orthorhombic ZnGeN2, +1.5% uniaxial strain parallel to [100] by SevenNet-l3i5+D3(BJ) (machine-learned potential) -> volume 11.6 Å³/atom [experiment: unstrained ZnGeN2 (Pna21): volume = 11.40 Å³/atom (diffraction)]
Mg4RuZn3 in P4/mmm by PET-OMat-S (machine-learned potential) -> volume 17.3 Å³/atom
Ba2GeTe4 in P2_1/m by r2SCAN -> volume 38.9 Å³/atom
K2NaUI6 in Fm-3m by SevenNet-0 (machine-learned potential) -> volume 47.4 Å³/atom
Mg3MoN3 in Cmcm, -0.8% equibiaxial strain in (001) by PBEsol -> volume 11.4 Å³/atom
HfScIr2 in Pm-3m by PBEsol -> volume 16.8 Å³/atom
FeNi3 in I4/mmm by r2SCAN (remark: not the ground state; doubtful) -> volume 10.8 Å³/atom [experiment: FeNi3 (Pm-3m): volume = 11.14 Å³/atom (diffraction)]
Ti3NbW2Ag2 in Pmm2, at 3 GPa by SOGGA -> volume 15.9 Å³/atom
Sc6O in P-31m by SevenNet-l3i5 (machine-learned potential) -> volume 20.3 Å³/atom
MoMnIrGe in F-43m, -2% uniaxial strain along [001] by r2SCAN (remark: doubtful) -> volume 14.0 Å³/atom
TaNb in P4/mmm by PBEsol -> volume 17.6 Å³/atom
Hf2MnPt9 in P4/mmm, spins ferromagnetic by PBEsol -> volume 15.4 Å³/atom
LaY2O4 in Cmcm, +1.5% equibiaxial strain in (001) by PBEsol -> volume 14.7 Å³/atom
Co3NiIn12 in Amm2, P = 1.5 GPa by PET-OMAD-S (machine-learned potential) -> volume 19.8 Å³/atom
In4Ga2Se5S in P3m1, P = 4 GPa by PET-OMat-S+D3(BJ) (machine-learned potential) -> volume 24.6 Å³/atom
Ti2PtS6 in C2/m, P = 6 GPa by HSE06+D3(BJ) -> volume 16.7 Å³/atom